* ZnBePd₂ in P4/mmm: PBEsol bulk resistivity at room temperature 4.8 μΩ-cm
* B₃PS₂ in R3m: HSE06 calculated minimum direct band gap 3.57 eV, density 2.50 g/cc, energy above the lowest-energy combination of other phases 59 meV atom⁻¹
* Li3PdSi in R3m: r2SCAN cell volume per atom 13.9 Å^3/atom
* RbBaBi in P63/mmc: r²SCAN+rVV10 cell volume per atom 41.4 Å^3/atom
* BiAu₂Li in Cmcm: r2SCAN r2SCAN electron-phonon resistivity at room temperature in the lowest-resistivity direction 17.70 μΩ-cm
* Cs2SnP2 in C2/c: r²SCAN+rVV10 density 4.09 g/cc, energy above the lowest-energy combination of other phases 9 meV atom⁻¹, cohesion energy 2.95 eV atom⁻¹
* ordered Ba₀.₇₅Sr₀.₂₅Sn₀.₇₅Si₀.₂₅ in Amm2: anisotropic Eliashberg theory in r²SCAN anisotropic Eliashberg T_c (r2SCAN) 0.0 K
* post-perovskite NaZnF3 in Cmcm: r2SCAN cell volume per atom 11.3 Å^3/atom; vs experimental value: NaZnF3 (Pnma): volume 11.72 Å³/atom (293 K, diffraction)
* PdSeS in P2₁2₁2₁: r²SCAN+rVV10 cell volume per atom 20.5 Å^3/atom
* LiNaO in P2₁3: HSE06 calculated minimum direct band gap 4.25 eV
* CrO₂H in Pmn2₁: a learned potential, at 300 K with vibrations, on a structure that the potential relaxed and DFT didn't MLIP atomic volume at room temperature with phonon contributions 7.78 Å^3/atom; vs experimental value: volume 7.82 Å³/atom (diffraction)
* NiCd2 in P4/mmm: r2SCAN cell volume per atom 18.9 Å^3/atom
* Ti2AuB3 in P-3m1: r2SCAN calculated band gap 0.00 eV
* BeNaP in P6₃/mmc: a calculation of effective masses (r²SCAN on HSE06's structure, without spin-orbit coupling) smallest principal effective mass of holes 0.40 m₀, hole effective mass in the heaviest direction 8.63 m₀, energy separation to the next band at the valence band maximum 0.00 eV, minimum CB to CB+1 separation ΔE_min around the CBM 0.40 eV, minimum VB1–VB2 splitting over states near the VBM 0.00 eV, average effective mass of the heavier carrier (r2SCAN) 0.62 m₀
* ordered In₀.₂₅Al₀.₇₅Se in R3m: HSE06 calculated band gap 1.87 eV
* AuCsO in Cmcm: r²SCAN+rVV10 cell volume per atom 29.1 Å^3/atom; vs experimental value: AuCsO (I4/mmm): volume 26.54 Å³/atom (diffraction)
* LiPSe₂ in Cc: HSE06 calculated band gap 1.59 eV
* BeMgCl₄ in P4̄2c: r²SCAN+rVV10 density 2.07 g/cc, energy above the lowest-energy combination of other phases 62 meV atom⁻¹, cohesion energy 3.73 eV atom⁻¹
* ScAgCdP2 in P3m1: r²SCAN+rVV10 magnetic moment 0.00 μ_B/atom
* Ag₂Se in P6₃/mmc: r²SCAN with spin-orbit coupling E_inv (r2SCAN, negative for inverted bands) -1.43 eV
* BaCs₃SbTe in P3m1, element: Ba: r²SCAN, harmonic softest optical mode frequency at the Γ point (r2SCAN, negative for an unstable mode) 39 cm⁻¹, highest Γ-point phonon frequency without LO-TO splitting (r2SCAN) 101 cm⁻¹, lowest phonon frequency at cell-doubling wave vectors from r2SCAN (negative values denote imaginary modes) 17 cm⁻¹, largest imaginary phonon frequency (r2SCAN, given as negative, 0 if none) 0 cm⁻¹, phonon cutoff frequency from r2SCAN 118 cm⁻¹, mean vibrational frequency from the r²SCAN functional 59 cm⁻¹
* Ti2N2IBr in Pmm2: r²SCAN+D4 ΔE_f -1.52 eV atom⁻¹
* TiNF in P4/nmm: r²SCAN+D4 ΔE_f -2.39 eV atom⁻¹
* ZnCsAs in Cmcm: r²SCAN+rVV10 cell volume per atom 35.9 Å^3/atom